Sn2PbSi in Pmm2, +0.75% uniaxial strain along [010] by PBEsol (remark: doubtful) → density of states within about 0.2 eV of the Fermi level 0.112 states/eV per atom
double perovskite caesium silver indium bromide, in the Cs2AgBiBr6 lattice by PBEsol → elastic constant C11 10.59 GPa, elastic constant C12 21.48 GPa, elastic constant C44 8.18 GPa
Li2BiNbO6 in R3 by PBE+U → mean electron mass 0.76 electron masses
MgZnO2 in R-3m, -2% uniaxial deformation along [0001] by MACE-MPA-0 (machine-learned potential) → volume 9.8 Å³ per atom
BiFeO3 in C2/m by r²SCAN (remark: not the ground state; doubtful) → volume 12.4 Å³ per atom [experimental value: BiFeO3 (R3c): volume 12.47 Å³/atom (295 K, diffraction)]
ZrSi2C2Sn in P3m1 by LDA (remark: doubtful: it includes the strain energy of another functional's geometry) → energy of formation 0.31 eV per atom
LaMn2Si2 in I4/mmm by r²SCAN → net moment 0.82 μB per atom [experimental value: saturation moment per atom 0.616 μB (ThCr2Si2 type, powder, 4.2 K, at 20 kOe, Faraday method)]
PtHg2 in Fm-3m by PBE (remark: without LO-TO splitting) → top optical phonon 104 cm⁻¹